Computed values

Task: estimate the hybrid DFT (HSE06) result for Cs3Li3P2 (R-3m).
Answer: calculated VBM–CBM gap 2.0 eV

Q: What does DFT (r2SCAN) give for monoclinic GaNb₅ (P2/m, #10) (under uniaxial strain of +1.5% in the [100] direction)?
A: The cell volume per atom is 18 Å^3/atom.

Task: estimate the PET-OMat-S (machine-learned potential) result for YHfNi (P4/nmm).
Answer: cell volume per atom 22 Å^3/atom

Task: estimate the DFT (r2SCAN) result for tetragonal NaRb₂TeH (P4/mmm, #123).
Answer: direction-averaged hole mass mh (harmonic mean) 0.727 m_0

Task: estimate the hybrid DFT (HSE06) result for rhombohedral Al₃Ga₂N₅ (R3m, #160).
Answer: calculated lowest direct bandgap 4.201 eV
Experiment gives Al0.6Ga0.4N (alloy, wurtzite, P63mc) a band gap of 4.72 eV (film, 295 K, optical transmission).

Q: What does PET-MAD-S 1.6 (machine-learned potential) give for orthorhombic PbSn₃CaS₅ (Imm2, #44)?
A: The enthalpy of formation is -0.9 eV per atom.

Q: What does OFR2 give for orthorhombic FeTi₂ (Cmcm, #63) (remark: doubtful: it includes the strain energy of another functional's geometry)?
A: The enthalpy of formation is -0.2 eV per atom.

Task: estimate the DFT (r2SCAN) result for tetragonal Sn₂Ru (I4/mcm, #140) (+1.6% equibiaxial strain in (100), other strain components zero).
Answer: lowest zone-centre optic mode frequency (negative when imaginary) 73.88 cm-1

Task: estimate the DFT (r2SCAN) result for orthorhombic AlK₃P₂ (Ibam, #72) (+0.8% biaxial strain parallel to (001)).
Answer: cell length a 7.739 Å, unit-cell edge length b 14.22 Å, c 6.382 Å, crystallographic density Dx 1.950 g/cm3, average nearest-neighbour interatomic distance 2.816 Å and minimum first-shell distance around K 3.185 Å

Task: estimate the hybrid DFT (HSE06) result for ScCuGe (P-62m).
Answer: calculated VBM–CBM gap 0.0 eV

Q: What does DFT-PBEsol give for tetragonal Au₄Pd₄Ge (I4/mmm, #139)?
A: The elastic tensor component C33 is 195.8 GPa, the elastic tensor component C44 is 48.23 GPa, the polycrystalline Poisson's ratio ν (Hill average) is 0.398, the polycrystalline P-wave velocity is 3.874 km/s, the S-wave velocity of the polycrystalline material is 1.597 km/s and the Debye temperature ΘD from the average sound velocity is 214.6 K.

Task: estimate the optB88-vdW result for Ca4AgZn (P4/mmm).
Answer: enthalpy of formation -0.2 eV per atom